First-principles data

Task: estimate the r2SCAN result for B2BeFeNi2 [Fmm2, orthorhombic].
Answer: bulk modulus B 235 GPa

Q: What does HSE06 give for F3Mg2NbS2 [P-6m2, hexagonal]?
A: The calculated bandgap energy is 1.54 eV.

Task: estimate the r2SCAN result for VB2 [I41/amd].
Answer: atomic volume 7.8 Å³ per atom
Measurements on VB2 (P6/mmm) find a volume of 7.93 Å³/atom (295 K, diffraction).

Task: estimate the MPB, on r2SCAN with the gap of HSE06 result for Al10As2Ga2InSb11 [C2, monoclinic].
Answer: min. pitch of two adjacent waveguides operating at 1310 nm 905 nm

Task: estimate the r2SCAN result for BrCl5Cs2Sn [I4mm, tetragonal].
Answer: shear elastic modulus 6 GPa and elastic modulus (E) 16 GPa

Q: What does r2SCAN give for the (120) surface plane of ordered Mg0.2Zn0.8Te [I-4, tetragonal]?
A: The specific surface energy is 0.33 J m-2.

Q: What does r2SCAN give for B4MnNa [Pbam, orthorhombic]?
A: The magnetic moment per atom is 0.00 μB/atom.

Task: estimate the HSE06 result for beta-zinc pyrophosphate [C2/m, monoclinic].
Answer: calculated bandgap energy 5.89 eV

Q: What does r2SCAN give for O9Ta3Y [P21/m, monoclinic]?
A: The magnetic moment per atom is 0.00 μB/atom.

Task: estimate the r2SCAN+rVV10 result for Al2MgTe4 [Amm2, orthorhombic].
Answer: E_form -0.64 eV atom⁻¹

Q: What does r2SCAN+rVV10 give for Cd2Hg [I4/mmm, tetragonal]?
A: The calculated bandgap energy is 0.00 eV.

Q: What does HSE06 give for lead titanate (PbTiO3) [Cmc21, orthorhombic]?
A: The atomic volume is 16.9 Å³ per atom.
Experiment gives PbTiO3 (P4mm) a volume of 12.67 Å³/atom (158 K, diffraction).

Q: What does Boltzmann equation in PET-OMat, on a structure that the potential relaxed and DFT didn't give for BaCr2O6V [Cmcm, orthorhombic] (temperature: 300) (remark: without scattering by spins)?
A: The direction-averaged lattice thermal conductivity at 300 K from the phonon BTE with a machine-learning interatomic potential is 7.74 W/m·K, the phonon thermal conductivity in the direction of highest conductivity at 300 K from Boltzmann transport calculations with an ML potential is 10.44 W/m·K, the phonon thermal conductivity κ_ph in the direction where it is lowest, from the Boltzmann equation with an ML potential at 300 K is 3.96 W/m·K, the max-to-min anisotropy ratio of the phonon thermal conductivity at 300 K from BTE calculations with a machine-learned force field is 2.63, the average isotopically pure lattice thermal conductivity at 300 K (BTE, machine-learning potential) is 7.79 W/m·K and the MLIP lattice thermal conductivity in the a direction at 300 K from the phonon BTE is 10.44 W/m·K.

Task: estimate the r2SCAN result for N6NbSc5 [C2/m, monoclinic].
Answer: bulk modulus B 233 GPa

Q: What does r2SCAN give for Bi(IO3)(SO4) [P21/c]?
A: The bulk modulus B is 37 GPa.

Task: estimate the HSE06 result for SiO(SO3) [P21/c].
Answer: calculated minimum direct band gap 6.81 eV